Calculated properties

ZrPdGe in P63mc by PET-MAD-S 1.6 (machine-learned potential) (remark: without LO-TO splitting) -> highest Γ-point phonon frequency 234 cm⁻¹
AcCs$_{2}$LaS$_{3}$Te in Pm, No. 6, at the lattice parameters of Cs$_{2}$AcLaSeS$_{3}$ by r2SCAN (remark: without LO-TO splitting) -> highest Γ-point phonon frequency 238 cm⁻¹
Bi$_{2}$Ti$_{4}$O$_{11}$ (bismuth tetratitanate) in C2/m, No. 12 by HSE06 -> unit cell dimension a 14.71 Å, unit cell dimension b 3.760 Å, unit-cell edge length c 10.15 Å, ρ$_{calc}$ 6.328 g/cc, mean NN distance 1.933 Å, conventional unit-cell parameter β 132.8 degrees [measured: Bi2Ti4O11 (C2/c): density 6.1 g/cm³ (single crystal, pycnometric)]
AgGaZr in P-6m2, No. 187 by r²SCAN-L -> formation energy per atom -0.3 eV per atom
Al$_{2}$InLaSi in I4mm, No. 107 by optB88-vdW -> cell volume per atom 22 Å3/atom
CuNiTiZn in F-43m, No. 216 by r2SCAN -> unit cell dimension a 5.875 Å, ρ$_{calc}$ 7.713 g/cc, mean NN distance 2.544 Å
Bi$_{2}$O$_{7}$Te$_{2}$ in C2/m, No. 12, +2% axial strain along [100] at fixed cross-section by DSH -> calculated energy band gap 4.5 eV
VTaGe4 in P-1 by optB88-vdW -> cell volume per atom 16 Å3/atom
In4PSb3 in R3m, on the lattice of Ga4PSb3 by PBEsol -> density of states within about 0.2 eV of the Fermi energy 0.039 states/eV per atom
Ag2CdSiS2Se2 in Fmm2 by PBEsol (remark: doubtful) -> mean clamped-ion dielectric constant 8.128, directionally averaged long-wavelength refractive index 2.851
F$_{6}$Fr$_{2}$Hf in P-3m1, No. 164 by DD-r²SCANH -> calculated energy band gap 11.9 eV
Hf2Ge in I4/mcm, +3% uniaxial strain along [100] by PBEsol -> resistivity ρ at 300 K 24 μΩ-cm [measured: unstrained Hf2Ge (I4/mcm): resistivity 40 μΩ cm (polycrystal, 293 K, four-probe)]
CdGeO$_{4}$Pb in Pmc2$_{1}$, No. 26 by HSE06 (remark: doubtful) -> calculated energy band gap 0.3 eV
AgCs$_{2}$LiO$_{4}$Th in Cm, No. 8 by PBEsol -> formation energy per atom -2.0 eV per atom
ZrAlSe in P4/nmm by WC -> density of states within about 0.2 eV of the Fermi energy 0.484 states/eV per atom
C$_{2}$SiTa$_{2}$W in I4mm, No. 107 by MACE-MPA-0 (machine-learned potential) -> modulus of rigidity (Hill average) 56.76 GPa, Young's modulus E in the Hill approximation 158.6 GPa, C$_{11}$ 436.6 GPa, C$_{12}$ 253.9 GPa, C$_{13}$ 149.6 GPa, C$_{33}$ 360.1 GPa